{"compound": "CdZn₄SeTe₄", "space_group": "R3m, No. 160", "method": "PET-OMat-S (machine-learned potential)", "volume [Å³/atom]": 29.6}
{"compound": "Ta₂NbGa₂", "space_group": "P4/mbm, No. 127", "method": "PET-OMAD-S (machine-learned potential)", "volume [Å³/atom]": 16.3}
{"compound": "NbMo5PtIr", "space_group": "Pmm2", "method": "r2SCAN", "volume [Å³/atom]": 15.7}
{"compound": "WAlO4", "space_group": "C2/m", "method": "PBEsol", "volume [Å³/atom]": 9.9, "lab value": "volume = 9.78 Å³/atom (diffraction)"}